First-principles data

* orthorhombic La₃Au₄Si₄ (Pmmn): DFT (r2SCAN) formation energy -0.81 eV atom⁻¹
* ZnNi2F6 (P42/mnm): r2SCAN, quasi-harmonic to first order mean linear thermal expansion coefficient at 300 K from r2SCAN 7.5 ×10⁻⁶ K⁻¹, linear thermal expansivity α averaged from 300 K to 1000 K using the r2SCAN meta-GGA 9.1 ×10⁻⁶ K⁻¹, mode-averaged Grüneisen parameter at 300 K calculated with the r²SCAN functional 0.86
* cubic RuAsSe (P2₁3): DFT (r2SCAN) net magnetization 0.25 μB/atom
* orthorhombic W₂IrB₂ (Fddd): DFT (r2SCAN) mass per unit volume 14.35 g/cm³, energy relative to competing phases 944 meV/atom, cohesive energy of the solid 6.52 eV atom⁻¹, density of states at the Fermi level 0.37 per eV per atom
* orthorhombic HfMnCo₂H (Immm), transition: Curie: r2SCAN linear response, mean field linear-response mean-field estimate of the Curie point 1609 K
* monoclinic ordered Na₁.₅Li₀.₅SO₄ (C2): DFT (PBEsol) mass per unit volume 2.19 g/cm³
* hexagonal V₅Ge₃C (P6₃/mcm): DFT (r2SCAN) computed bandgap energy 0.00 eV
* Bi(OH)F2 (P1): r2SCAN+rVV10 formation energy -1.98 eV atom⁻¹
* orthorhombic LiBaSb (Pnma): DFT (r2SCAN) volume per atom 31.0 A^3/atom; vs experiment: LiBaSb (P63/mmc): volume 31.22 Å³/atom (293 K, diffraction)
* rhombohedral KLiB₂O₃F₂ (R32): hybrid DFT (HSE06) volume per atom 11.3 A^3/atom
* cubic Tl₃PS₄ (I4̄3m): hybrid DFT (HSE06) computed bandgap energy 2.55 eV; vs experiment: Tl3PS4 (Pnma): band gap 2.0 eV (from S K emission and absorption edges, error 0.2 eV, X-ray emission and absorption)
* WF3 (P63/mcm), no spin: r2SCAN+rVV10 mass per unit volume 7.18 g/cm³, cohesive energy of the solid 4.48 eV atom⁻¹, density of states at the Fermi level 0.947 per eV per atom
* tetragonal LiScZrO₄ (P4₃22): DFT (r2SCAN) mass per unit volume 4.00 g/cm³, energy relative to competing phases 25 meV/atom, cohesive energy of the solid 6.67 eV atom⁻¹
* ErCl3 (P63/m): hybrid DFT (HSE06) (remark: 4f levels left out) computed bandgap energy 5.11 eV
* LaBiMn2O6 (Pmn21): DFT (PBE) formation energy -2.00 eV atom⁻¹
* cubic BaZrF₆ (Fm3̄m): DFT (r2SCAN) mass per unit volume 2.89 g/cm³, energy relative to competing phases 82 meV/atom, cohesive energy of the solid 5.72 eV atom⁻¹
* La2CeO5 (Pbam): a learned potential, on a structure that the potential relaxed and DFT didn't MLIP-relaxed volume (no DFT relaxation) 14.35 A^3/atom, MLFF formation energy E_form of the MLFF-optimised structure without DFT re-optimisation -3.756 eV atom⁻¹, ΔE_MLIP vs. competing phases (MLIP-relaxed, not DFT-relaxed) 19 meV/atom
* orthorhombic CuFeS₂ (Fmm2): DFT (r2SCAN) highest magnetic moment on any atom 3.33 μ_B, magnetization 0.00 T, energy change from FM to the most stable non-FM ordering -432 meV per magnetic atom; vs experiment: CuFeS2 (chalcopyrite, tetragonal, I-42d): ordered moment 3.85 μB (for Fe, powder neutron diffraction)
* hexagonal TlYSe₂ (P6₃/mmc): r2SCAN+rVV10 reaction energy for loss of selenium as a solid 1.88 eV atom⁻¹, mass fraction released as Se in the first step 8.8 %
* cubic TcMnGa₂ (Fm3̄m): DFT (r2SCAN) bulk modulus K 157 GPa
* LiInS2 (Pm): DFT (r2SCAN) mass per unit volume 3.39 g/cm³, energy relative to competing phases 28 meV/atom, cohesive energy of the solid 3.58 eV atom⁻¹; vs experiment: LiInS2 (orthorhombic, Pna21): density 3.54 g/cm³
* triclinic (SF₂)(SOF₂) (P1): r2SCAN+D4 formation energy -1.40 eV atom⁻¹
* glaserite-type K₁.₅Na₀.₅SeO₄ (P3̄m1): hybrid DFT (HSE06) computed bandgap energy 5.97 eV
* Cs2ZnPb (Cmcm): r2SCAN+rVV10 net magnetization 0.00 μB/atom
* rhombohedral Ba₂Mg₁₄Ru₃ (R3̄m): DFT (r2SCAN) mass per unit volume 3.52 g/cm³, energy relative to competing phases 69 meV/atom, cohesive energy of the solid 2.50 eV atom⁻¹, density of states at the Fermi level 0.44 per eV per atom
* orthorhombic LaBC₅ (Amm2): DFT (r2SCAN) shear modulus μ 117 GPa, E-modulus 287 GPa
* orthorhombic RbInH₂ (Cmcm): DFT (r2SCAN) mass per unit volume 3.53 g/cm³, cohesive energy of the solid 2.19 eV atom⁻¹
* C16 CuAl₂: DFT (PBE) mass per unit volume 4.36 g/cm³, energy relative to competing phases 23 meV/atom, cohesive energy of the solid 3.63 eV atom⁻¹, density of states at the Fermi level 0.35 per eV per atom; vs experiment: density 4.35 g/cm³
* cubic CsCaCeF₆ (F4̄3m): r2SCAN+U (remark: the magnetic order is undecided) net magnetization 0.11 μB/atom
* monoclinic CaGaSiN₃ (Cc): hybrid DFT (HSE06) formation energy -1.06 eV atom⁻¹
* ScZrBe4 (F-43m): DFT (r2SCAN) highest magnetic moment on any atom 0.30 μ_B, magnetization 0.17 T, unsigned degree of spin polarisation at EF 54 %, energy change from FM to the most stable non-FM ordering 3 meV per magnetic atom
* orthorhombic Ta₅Fe₃Os₂Sb₅ (Imm2): DFT (PBE) net magnetization 0.00 μB/atom